Computed values

Within PET-OMat-S (machine-learned potential), RuWNiAl (F-43m) (remark: without LO-TO splitting) is found to have a highest zone-center phonon frequency of 338 cm-1.
Within SevenNet-0 (machine-learned potential), Ag2CoSn (Fm-3m) (remark: without LO-TO splitting) is found to have a highest zone-center phonon frequency of 152 cm-1.
Within PET-OMAD-S (machine-learned potential), Au3CuSn2 (Immm) (remark: without LO-TO splitting) is found to have a highest zone-center phonon frequency of 154 cm-1.
Within DFT (PBE), Al2PSb (R3m) (remark: without LO-TO splitting) is found to have a highest zone-center phonon frequency of 405 cm-1.
CuAlC2O6 (R-3) (biaxial ε_∥ = -0.75%, (0001) plane) was studied in DFT (PBEsol) (remark: without LO-TO splitting), where its highest zone-center phonon frequency equals 1421 cm-1.
InAl2N3 (Immm) (on the lattice of GaAl2N3) was studied in PET-MAD-S 1.6 (machine-learned potential) (remark: without LO-TO splitting), where its highest zone-center phonon frequency equals 855 cm-1.
ScCu2InO4 (P2/m) was studied in SevenNet-0 (machine-learned potential) (remark: without LO-TO splitting), where its highest zone-center phonon frequency equals 664 cm-1.
Within GFN1-xTB (tight binding), InGa4AlP6 (Cm) (remark: without LO-TO splitting) is found to have a highest zone-center phonon frequency of 371 cm-1.
Within DFT (PBE), Ge2SbVO6 (Amm2) (remark: without LO-TO splitting) is found to have a highest zone-center phonon frequency of 871 cm-1.
Within DFT (PBEsol), Cd3ZnS4 (P-43m) (remark: without LO-TO splitting) is found to have a highest zone-center phonon frequency of 298 cm-1.
wurtzite LiF (P63mc) was studied in DFT (PBE) (remark: without LO-TO splitting), where its highest zone-center phonon frequency equals 525 cm-1. In the lab, LiF (Fm-3m) shows a highest zone-centre phonon of 305.2 cm⁻¹.
Within SevenNet-l3i5 (machine-learned potential), WMoO6 (P21) (remark: without LO-TO splitting) is found to have a highest zone-center phonon frequency of 946 cm-1.